| compound | space group | case | theory | V/N [Å³/atom] | measured |
|---|---|---|---|---|---|
| Cu5NiSn2 | Amm2 | -2% biaxial strain in the (010) plane | LDA | 13 | - |
| Ge5 Si1 | I-4m2, #119 | - | Tersoff (force field) | 22 | - |
| cubic HfH2 | - | - | PW91 | 9 | HfH2 (I4/mmm): volume 8.77 Å³/atom (diffraction) |
| Ca3 Co1 Ge5 O14 | P321, #150 | - | PBE+U | 13 | - |
| Ga1 In6 Se1 Te6 | R3m, #160 | +2% isotropic strain within the (0001) plane | GGA-PBEsol | 28 | - |
| B5 Ga1 N3 P3 | P3m1, #156 | under 1.5 GPa pressure | r²SCAN+D3(BJ) | 10 | - |
| Ge1 Si3 | P-4m2, #115 | - | Tersoff (force field) | 21 | - |
| Co1 Fe7 Ni6 | P4/mmm, #123 | uniaxial strain ε = +1.2% along [001] | MEAM (force field) | 12 | - |